DFT results

According to DFT (r2SCAN), rock-salt TlBr (Fm-3m) has a volume of 37.3 Å³ per atom. Experiment gives TlBr (Pm-3m) a volume of 31.52 Å³/atom (diffraction).
According to DFT (r2SCAN), PdBi2 (Fm-3m) has a minimum over directions of the r2SCAN phonon-limited resistivity ρ at 300 K of 11.47 uOhm cm, a r2SCAN electrical resistivity anisotropy ratio (max/min) of 1, a phonon-limited resistivity at 77 K from the Ziman formula (r2SCAN) of 2.51 uOhm cm, a temperature coefficient of the phonon-limited resistivity at 300 K in r2SCAN of 0.34 % per K, a Drude transport lifetime τtr at T = 300 K of 12.7 fs and a Drude plasma frequency calculated with r2SCAN of 5.80 eV.
According to DFT (r2SCAN), cubic Li2BeSi (F-43m) has an enthalpy of formation of -0.17 eV per atom.
According to DFT (r2SCAN), orthorhombic SrMg2Ag (Cmcm) has a width of the spectral range with hyperbolic behavior of 0.00 eV, a chroma in the L*a*b* color space of 10, a CIELAB lightness of 84, a color coordinate a* of -2, a b* color value (+ yellow, − blue) of -9 and a lowest plasma energy ħω_p over all polarisations of 3.78 eV.
At the DFT (r2SCAN) level, monoclinic LaIBr2 (P21/m) shows an ion-clamped dielectric constant of 4.60.
At the a symmetry test for piezoelectricity level, monoclinic Na5Li4Ta3S12 (P2/c) shows a magnitude of the longitudinal piezoelectric coefficient d33 along c of 0.0 pC/N, a maximum thickness-mode coupling k_t² for longitudinal bulk acoustic waves of 0.0 %, a maximum longitudinal piezoelectric strain coefficient of 0.0 pC/N, a maximum longitudinal piezoelectric stress coefficient of 0.00 C/m2, a largest thin-film transverse piezoelectric coefficient e31,f of 0.00 C/m2 and a highest longitudinal piezoelectric g constant of 0 mV m/N.
At the r2SCAN+rVV10 level, trigonal Ta2CSb2 (P-3m1) shows a net magnetic moment μ of 0.00 Bohr magnetons per atom.
According to a calculation of effective masses (r2SCAN on HSE06's structure, without spin-orbit coupling), AgCuGa2Se4 (I-4) has a splitting between the spin-up and spin-down valence band maxima of 0.00 eV and an average effective mass of the heavier carrier (r2SCAN) of 0.73 m_e.